Computed values

At the HSE06 hybrid DFT level, trigonal BiTeI in P3m1 shows a calculated band-gap energy of 1.87 eV. In experiments on BiTeI (P3m1), the band gap is 0.36 eV (trigonal polar layered, optical spectroscopy).

At the HSEsol level, rock-salt LaSe shows a cell length a of 6.023 Å. Experimentally, LaSe (Fm-3m) has a = 6.067 Å (fcc).

At the PBE0 level, tetragonal Sc2Co in I4/mcm shows an average volume per atom of 19.6 Å3/atom. As measured, it has a volume of 19.04 Å³/atom (diffraction).

At the HISS level, wurtz-stannite Cu2MgSiS4 (on the r2SCAN structure) shows a calculated Eg (direct) of 3.68 eV. In the lab, Cu2MgSiS4 (Pmn21) shows a band gap of 3.2 eV (powder, UV/Vis/NIR diffuse reflectance).

At the LAK level, olivine Co2SiO4 (remark: in its own antiferromagnetic order) shows a magnetization M of 0.00 μ_B/atom.

At the HSE06+D3 level, monoclinic K2EuSiSe5 in P21/c shows a calculated band-gap energy of 2.20 eV. As measured, it has a band gap of 2.0 eV (monoclinic).

At the r2SCAN+D3 level, A15 Mo3Ga in Pm-3n shows an average volume per atom of 14.9 Å3/atom. When it is measured, the volume is 15.05 Å³/atom (45 K, diffraction).

At the vdW-DF2 level, CsMnBr3 in P63/mmc shows a calculated Eg (direct) of 2.01 eV.

According to r2SCAN meta-GGA, orthorhombic Na2SiO3 in Cmc21 has a cell length a of 10.527 Å, a unit-cell edge length b of 6.075 Å and a c-axis lattice parameter of 4.800 Å. In the lab, it shows a = 10.43, b = 6.02, c = 4.81 Å (diffraction, on the paper's own axes).

At the AM05 level, Ni3Sn-type Sc3In shows a vL of 5.12 km/s, a speed of sound (shear) of 2.96 km/s and a θD of 347 K. Measurements on it find a Debye temperature of 343 K (from elastic constants, sound velocity).

At the BLYP level, trigonal TlAgSe2 in P-31m shows a calculated band-gap energy of 0.00 eV. In experiments on TlAgSe2 (phase not stated), the band gap is 0.72 eV.

At the MS2 level, tellurantimony (Sb2Te3) shows a G (polycrystalline average) of 10.9 GPa, an E (polycrystalline average) of 23.9 GPa, a Poisson's ratio (polycrystalline average) of 0.0987, an elastic stiffness constant C11 of 62.7 GPa, an elastic stiffness constant C12 of 13.8 GPa and an elastic stiffness constant C13 of 1.8 GPa. As measured, Sb2Te3 (R-3m) has a shear modulus of 18 GPa (polycrystal, 300 K, resonant ultrasound) and a Young's modulus of 45 GPa (polycrystal, 300 K, resonant ultrasound).

At the r2SCAN+D4 level, monoclinic CaAlSiN3 in Cc shows a cell length a of 9.826 Å, a unit-cell edge length b of 5.634 Å, a c-axis lattice parameter of 5.028 Å and a lattice angle β of 90.13 deg.

At the HSE06 hybrid DFT level, triclinic NbI5 in P-1 (on the r2SCAN+rVV10 structure) shows a calculated Eg (direct) of 1.41 eV.

At the HSE06 hybrid DFT level, orthorhombic Ir2S3 in Pbcn shows a heat of formation of -0.58 eV atom⁻¹. In the lab, Ir2S3 (Pbcn) shows a formation enthalpy of -245 kJ/mol (orthorhombic).

At the SCAN level, NaCl-type CaTe shows an average volume per atom of 32.4 Å3/atom. When CaTe (Fm-3m) is measured, the volume is 31.93 Å³/atom (diffraction).